Calculated properties

Ba2IrO4 in I4/mmm, +1% biaxial strain in the (001) plane / DFT-r2SCAN / DOS near EF (about ±0.2 eV): 0.544 states/eV per atom / strain-induced change in total energy: 2.676 meV per atom / average in-plane normal stress (+ tensile, − compressive): 2.910 GPa
cubic CaMnF₆ in Fm3̄m, #225 / PBEsol+U / magnetic moment: 0.38 Bohr magnetons per atom
D019 WIr₃, +1.6% biaxial strain in the (11-20) plane, other dimensions held / MS2 / DOS near EF (about ±0.2 eV): 0.559 states/eV per atom
tetragonal Mn₂PtIn₃ in P4/mmm, #123 / LAK / magnetic moment: 1.20 Bohr magnetons per atom
tetragonal InBiTa₂O₈ in I4̄, #82, on the lattice of InBiV2O8 / mBJ / hole effective mass (harmonic mean over directions): 2.432 mₑ
tetragonal BaSr₄Y₄ in I4/mmm, #139 / SevenNet-l3i5 (machine-learned potential) / volume per atom: 42.4 Å³/atom
GaAl4N2Sb3 in R3m / DFT (LDA) / DOS near EF (about ±0.2 eV): 0.179 states/eV per atom
cubic TiLaO3 in Pm-3m / DFT-PBEsol (remark: without LO-TO splitting) / highest phonon wavenumber at q = 0 (without LO–TO splitting): 642 cm-1 [observed: TiLaO3 (Pnma): highest zone-centre phonon = 655 cm⁻¹ (300 K, polarized micro-Raman)]
Mg4NiO5 in C2/m, spins up-up-down / DFT-r2SCAN / magnetic moment: 0.07 Bohr magnetons per atom
hexagonal Ag₁₂Al₅Ga in P6̄2m, #189 / DFT-PBEsol / volume per atom: 16.1 Å³/atom
hexagonal CsHfBr₃ in P6₃/mmc, #194 / DFT-HSE06 (remark: doubtful: it includes the strain energy of another functional's geometry) / formation energy per atom: -1.43 eV atom⁻¹
monoclinic Mn₂CoS₂O₄ in Cm, #8, -1.6% uniaxial strain along [010] / r2SCAN+rVV10 / DOS near EF (about ±0.2 eV): 0.269 states/eV per atom / degree of spin polarisation around EF: -45.90 % / largest local spin magnetic moment μ_spin: 2.713 μB / strain-induced change in total energy: 2.037 meV per atom / uniaxial normal stress (compression negative): -3.240 GPa
rhombohedral Ge₃Si₄C₃ in R3m, #160, +1.5% uniaxial strain along [11-20] / DFT-PBEsol / theoretical bandgap: 0.00 eV
tetragonal Ba₂Fe₂O₅ (dibarium ferrite) in P4/mmm, #123, spins 90° spiral / DFT-PBEsol / mean distance to the closest neighbouring atom: 2.105 Å
tetragonal BaLiPt in P4/nmm, #129 / SOGGA / shear modulus (VRH average): 18.84 GPa / isotropic Young's modulus in the Voigt–Reuss–Hill (VRH) scheme: 49.03 GPa / c11: 70.79 GPa / c12: 33.86 GPa / c13: 32.13 GPa / c33: 44.45 GPa
orthorhombic TiPt₃Ag₂ in Cmmm, #65 / DFT-PBEsol (remark: without LO-TO splitting) / highest phonon wavenumber at q = 0 (without LO–TO splitting): 234 cm-1
C6H4F4Br2P2 in P-1 / rVV10 / formation energy per atom: -0.45 eV atom⁻¹
orthorhombic Ba₂CdBi₂ in Cmc2₁, #36 / PET-OMat-S (machine-learned potential) / formation energy per atom: -0.74 eV atom⁻¹
monoclinic Ge₄SSe₂Te in P2/m, #10, at 3 GPa / DFT-PBEsol / volume per atom: 21.0 Å³/atom
monoclinic C₂Cl₃N in P2₁/c, #14, at 1.5 GPa / DD-PBE0 / theoretical smallest direct gap: 7.564 eV
monoclinic Mn₃Fe₃Pd₂Ni₄ in P2/m, #10 / DFT-PBEsol / volume per atom: 12.1 Å³/atom
tetragonal CePtPO in P4/nmm, #129 / mBEEF (remark: doubtful: it includes the strain energy of another functional's geometry) / formation energy per atom: -2.00 eV atom⁻¹
monoclinic In₃Bi₃Te₅Se in Cm, #8 / DFT-HSE06 / theoretical smallest direct gap: 0.556 eV
cubic BaAg₄Sn in F4̄3m, #216 / DFT-r2SCAN / volume per atom: 22.7 Å³/atom
cubic Sr₃SnS₄ in Pm3̄m, #221 / DFT-PBEsol / c44: 21.68 GPa / Poisson's ratio νH in the Hill approximation: 0.258 / speed of sound (longitudinal, polycrystalline): 4.907 km s⁻¹ / shear sound speed (polycrystalline): 2.802 km s⁻¹ / Debye characteristic temperature from elastic data: 313.0 K
Sr4PdCuZn2 in P-62m / DFT-HSE06 / theoretical bandgap: 0.00 eV
PtAg3 in P63/mmc, started as Cmcm / DFT-HSE06 / theoretical bandgap: 0.00 eV
Ba4Zr3S10 in I4/mmm, +3% uniaxial strain along [110] / r2SCAN+SOC / volume per atom: 26.9 Å³/atom
tetragonal WFeCo₆ in I4/mmm, #139, on the lattice of WFeIr6 / DFT-HSE06 (remark: doubtful: the cell isn't fully relaxed) / DOS near EF (about ±0.4 eV): 0.419 states/eV per atom / degree of spin polarisation around EF: -16.02 % / largest local spin magnetic moment μ_spin: 3.607 μB
tetragonal Ta₂MnPd₉ in I4/mmm, #139, I4/mmm order with 67% unlike pairs / DFT-PBEsol (remark: not the ground state) / magnetic moment: 0.41 Bohr magnetons per atom
monoclinic Na₂GeN₂ in C2/m, #12 / DFT-PBEsol / volume per atom: 16.2 Å³/atom
La2CuIrAs2O2 in P-4m2, -4.5% biaxial strain in the (001) plane / DFT-PBEsol / DOS near EF (about ±0.2 eV): 0.526 states/eV per atom / strain-induced change in total energy: 29.76 meV per atom / average in-plane normal stress (+ tensile, − compressive): -5.506 GPa